* Hg<sub>3</sub>Zr (Pm-3m): DFT-r2SCAN volumetric mass density 13.43 g/cm^3, atomization energy per atom 1.89 eV atom⁻¹, Fermi-level density of states 0.805 per eV per atom
* ordered ZrSe<sub>1.5</sub>S<sub>0.5</sub> (R-3m): G0W0 with spin-orbit coupling calculated energy band gap 0.89 eV
* KIO3 (Cm): r2SCAN+rVV10 mean atomic volume 17.1 Å³/atom [measured: KIO3 (P1): volume 17.76 Å³/atom (diffraction)]
* Ca<sub>3</sub>PbS<sub>4</sub> (Cmmm): DFT-HSE06 formation energy -1.87 eV atom⁻¹
* SrGa2I4 (Cmmm): r2SCAN+rVV10 net magnetization 0.00 Bohr magnetons per atom
* GeLaRhSi (Cmcm): DFT-r2SCAN volumetric mass density 7.14 g/cm^3, E<sub>compound</sub> − E<sub>competing</sub> phases -8 meV per atom, atomization energy per atom 5.48 eV atom⁻¹, Fermi-level density of states 0.44 per eV per atom
* rock-salt zinc monoxide: DFT-r2SCAN m<sub>h</sub>* along the heaviest direction 0.95 mₑ, energy separation to the next band at the valence band maximum 0.00 eV, minimum energy separation to the next conduction band for states near the CBM 5.00 eV, minimum VB1–VB2 splitting over states near the VBM 0.00 eV [measured: ZnO (P63mc): hole mass 0.59 m_e (overall value)]
* IIn<sub>2</sub>LiSe<sub>3</sub> (Cm): r2SCAN+rVV10 formation energy -0.86 eV atom⁻¹
* CdInPt (R-3m): DFT-PBE calculated energy band gap 0.00 eV
* ordered Ba<sub>0.5</sub>Sr<sub>0.5</sub>MgS<sub>2</sub> (Cm): r2SCAN+rVV10 formation energy -2.03 eV atom⁻¹
* YTiGe (P4/nmm): DFT-r2SCAN maximum on-site magnetic moment 0.75 μB, magnetisation μ<sub>0M</sub> 0.09 T, modulus of the electron spin polarization P(E<sub>F</sub>) 35 %, FM stabilisation energy against the most favourable competing order 39 meV per magnetic atom
* Ca<sub>8</sub>F<sub>12</sub>O<sub>40</sub>Si<sub>19</sub> (P2): DFT-r2SCAN low-frequency dielectric constant 5.3
* La<sub>4</sub>Th (I4/m): r2SCAN+rVV10 mean atomic volume 34.5 Å³/atom
* BaGaSn (P3m1): r2SCAN, for the best-conducting or the mean polarisation photon energy for an interband contribution of 1 to the imaginary permittivity (light polarized along the best-conducting direction or polarization-averaged) 0.38 eV, lowest plasmon energy (best-conducting or mean polarization) 10.69 eV
* ceria (ceric oxide): the Bethe-Salpeter equation (on r2SCAN's bands) S<sub>1</sub> exciton binding energy (BSE) 0.449 eV, energy of the first bright exciton relative to the lowest singlet exciton 79 meV, total oscillator strength f<sub>tot</sub> of the first bright exciton 1.49 per nm³, f<sub>osc</sub> (first bright exciton, optimal polarization) 1.5 per nm³, energy of the lowest singlet exciton relative to the lowest triplet 19.0 meV
* AlBa<sub>2</sub>Ge<sub>2</sub>Zn (P-6m2): DFT-PBE net magnetization 0.00 Bohr magnetons per atom
* FLi<sub>2</sub>Pd (R-3m): DFT-r2SCAN calculated energy band gap 0.00 eV
* RuCuBe2 (Fm-3m): PBEsol with the coupling to phonons Sommerfeld constant γ 2.84 mJ/(mol K²)
* KO<sub>2</sub>Y (R-3m): G0W0@r2SCAN, before the exciton calculated G0W0 band gap without excitonic effects 6.55 eV
* NaW3O9 (P-3m1): DFT-r2SCAN mean atomic volume 12.9 Å³/atom
* BiLaSn (Cmcm): DFT-PBEsol electrical resistivity of a square nanowire 8 nm wide at 300 K 33.9 uOhm cm
* InSc<sub>2</sub>Tc (P4/mmm): DFT-r2SCAN mean atomic volume 19.6 Å³/atom
* B<sub>2</sub>Mg<sub>2</sub>Rh<sub>5</sub>Zn (P4/mbm): PBEsol, quasi-harmonic to first order average linear thermal expansion coefficient from 300 to 1000 K calculated with PBEsol 10.3 10⁻⁶/K, average linear thermal expansion coefficient at 300 K (PBEsol) 9.3 10⁻⁶/K, PBEsol Grüneisen parameter γ at 300 K 1.82, thermal pressure coefficient αK_T at 300 K (PBEsol) 5.26 MPa/K
* CsAlBr4 (Pnma): r2SCAN+rVV10 mean atomic volume 36.5 Å³/atom [measured: volume 38.05 Å³/atom (293 K, diffraction)]
* manganese bismuthide (MnBi) (P6<sub>3</sub>/mmc): DFT-PBE calculated energy band gap 0.00 eV [measured: band gap 0 eV (low-temperature phase, NiAs type, metallic, no gap)]
* HfIS (P4<sub>2</sub>/mmc): r2SCAN+rVV10 formation energy -1.43 eV atom⁻¹
* ordered Rb<sub>0.5</sub>Na<sub>0.5</sub>TaO<sub>3</sub> (Amm2): DFT-HSE06 calculated energy band gap 3.75 eV
* ZrBrCl (Pm): r2SCAN+rVV10 lowest principal lattice thermal conductivity at 300 K from the phonon Boltzmann equation with r2SCAN force constants 1.16 W/m·K, ratio of coherence conductivity κ<sub>c</sub> to total lattice thermal conductivity κ<sub>L</sub> at 300 K (BTE with the r2SCAN functional) 0.0 %, mode-averaged phonon linewidth normalized by frequency at 300 K in r2SCAN with van der Waals corrections 0.5 %, r2SCAN+rVV10 anisotropy ratio (max/min) of the lattice thermal conductivity at 300 K 19.6, κ-weighted median phonon MFP (r2SCAN, BTE, 300 K) 62.8 nm, average lattice thermal conductivity κ<sub>L</sub> at 300 K without isotope scattering (Boltzmann transport equation, r2SCAN) 14.17 W/m·K
* Hf<sub>2</sub>N<sub>3</sub>Sr (P-3m1): DFT-PBEsol mean atomic volume 13.0 Å³/atom
* BKO<sub>7</sub>P<sub>2</sub> (P-1): DFT-HSE06 calculated minimum direct band gap 8.02 eV
* Li5NdB16O28 (P1): DFT-r2SCAN volumetric mass density 2.78 g/cm^3, E<sub>compound</sub> − E<sub>competing</sub> phases 41 meV per atom
* LiMoTc<sub>2</sub> (Fm-3m): DFT-r2SCAN net magnetization 0.00 Bohr magnetons per atom